Simulation summary

Within DFT-LDA, hexagonal GeSi3 (space group P-6m2, no. 187) (-2% biaxial strain in the (0001) plane) is found to have a calculated direct gap Eg,dir of 1.038 eV.
Na2ZrCl6 (space group R-3) was studied in r2SCAN meta-GGA, where its calculated direct gap Eg,dir equals 4.158 eV.
Within r2SCAN50, triclinic HgHI (space group P1, no. 1) is found to have a calculated direct gap Eg,dir of 4.648 eV.
HfSe2 (space group P63mc) was studied in HSE06 hybrid DFT, where its calculated direct gap Eg,dir equals 2.223 eV. In the lab, HfSe2 (1T, P-3m1) shows a smallest direct gap of 2.02 eV (reflectivity).
Within HISS, cubic RuLaNaH6 (space group F-43m, no. 216) (+6.75% shear strain between [001] and [110]) is found to have a calculated direct gap Eg,dir of 4.502 eV.
Within DFT (PBEsol), tetragonal Al2GaBN4 (space group I-4, no. 82) (at 4 GPa) is found to have a calculated direct gap Eg,dir of 2.994 eV.
Within DD-RSH-CAM, cubic VAlO4 (space group F-43m, no. 216) (+2% biaxial strain in the (001) plane, other dimensions held) is found to have a calculated direct gap Eg,dir of 8.281 eV.
tetragonal CdAg2I4 (space group I-42m, no. 121) was studied in HSE06 hybrid DFT, where its calculated direct gap Eg,dir equals 2.963 eV.
Within evGW0@r2SCAN, MgCdS2 (space group R3m) (+1% uniaxial strain along [0001], other dimensions held) is found to have a calculated direct gap Eg,dir of 3.427 eV.
IrBiS (space group Pca21) was studied in r2SCAN meta-GGA, where its calculated direct gap Eg,dir equals 1.218 eV.
Within HISS, rhombohedral Sc2B2AlN5 (space group R3m, no. 160) is found to have a calculated direct gap Eg,dir of 3.193 eV.
Within M05-2X, orthorhombic Zn2HgCdTe4 (space group Amm2, no. 38) is found to have a calculated direct gap Eg,dir of 3.722 eV.
Within HSE06 hybrid DFT, trigonal Al2In4PSb5 (space group P3m1, no. 156) (on the lattice of In4Al2PAs5) is found to have a calculated direct gap Eg,dir of 0.295 eV.
Within HSE06 hybrid DFT, LiCaN (space group Pnma) is found to have a calculated direct gap Eg,dir of 2.366 eV.
Within DD-r2SCANH, monoclinic PbMgSr2S4 (space group P2/m, no. 10) is found to have a calculated direct gap Eg,dir of 3.562 eV.
rhombohedral SnAl2ZnO6 (space group R3, no. 146) was studied in DD-r2SCANH, where its calculated direct gap Eg,dir equals 5.969 eV.
Within PBE0, monoclinic CoBr3 (space group C2/m, no. 12) (on the lattice of RhBr3) is found to have a calculated direct gap Eg,dir of 3.320 eV.
TlCdInCl6 (space group P312) (on the lattice of TlHgInCl6) was studied in optB88-vdW (remark: doubtful: it relaxed to a cell whose proportions differ from the given one's by over 8%), where its calculated direct gap Eg,dir equals 2.875 eV.
GaAl3N4 (space group P-43m) (+1.5% biaxial strain in the (111) plane) was studied in HSE06 hybrid DFT, where its calculated direct gap Eg,dir equals 4.502 eV. When Al0.75Ga0.25N (alloy, wurtzite, P63mc) is measured, the band gap is 5.25 eV (film, 300 K, deep-UV photoluminescence).
orthorhombic Ca3BaTe4 (space group Cmmm, no. 65) was studied in HSE06 hybrid DFT, where its calculated direct gap Eg,dir equals 2.279 eV.
Within LMBJ, orthorhombic ZnCu2SiS4 (+0.75% uniaxial strain along [001]) is found to have a calculated direct gap Eg,dir of 2.121 eV. Experiment gives unstrained ZnCu2SiS4 (wurtz-stannite, Pmn21) a smallest direct gap of 3.32 eV (300 K).
Within LAK, Sc3YAl2N6 (space group P-3m1) is found to have a calculated direct gap Eg,dir of 1.699 eV.
Within GW (G0W0 from r2SCAN), tetragonal BiYO2I2 (space group P4mm, no. 99) (+3% biaxial strain in the (001) plane, other dimensions held) is found to have a calculated direct gap Eg,dir of 3.374 eV.
Within DD-RSH-CAM, tetragonal InPS4 (space group I-4, no. 82) (+1.5% uniaxial strain along [001]) is found to have a calculated direct gap Eg,dir of 4.151 eV. In the lab, unstrained InPS4 (I-4) shows a band gap of 3.44 eV.
Within sX-LDA, orthorhombic In5Sb3Te3 (space group Pmm2, no. 25) is found to have a calculated direct gap Eg,dir of 0.241 eV.
Within B1WC, orthorhombic Al3GaTlAs5 (space group Imm2, no. 44) is found to have a calculated direct gap Eg,dir of 1.286 eV.
InAsO4 (space group I41/a) was studied in r2SCAN+rVV10, where its calculated direct gap Eg,dir equals 2.270 eV.
cubic diamond (C) (+1.2% uniaxial strain along [111]) was studied in SCC-DFTB (tight binding), where its calculated direct gap Eg,dir equals 6.600 eV. Measurements on unstrained C (diamond, Fd-3m) find a smallest direct gap of 7.3 eV.
triclinic Sn2BeMgP2As2 (space group P1, no. 1) (+3% biaxial strain in the (001) plane, other dimensions held) was studied in DFT (PBEsol), where its calculated direct gap Eg,dir equals 0.558 eV.
cubic NiScAs (space group F-43m, no. 216) (-1.5% biaxial strain in the (001) plane, other dimensions held) was studied in r2SCAN0, where its calculated direct gap Eg,dir equals 2.260 eV.
Ge3Si2C3 (space group Fmm2) was studied in HSE12+SOC, where its calculated direct gap Eg,dir equals 1.277 eV.
monoclinic Bi3Sr6IBr2 (space group C2/m, no. 12) (+4.5% biaxial strain in the (001) plane) was studied in HSE06 hybrid DFT, where its calculated direct gap Eg,dir equals 1.378 eV, its E(ε) − E(0) equals 21.43 meV/atom and its average in-plane stress (tensile positive) equals 1.836 GPa.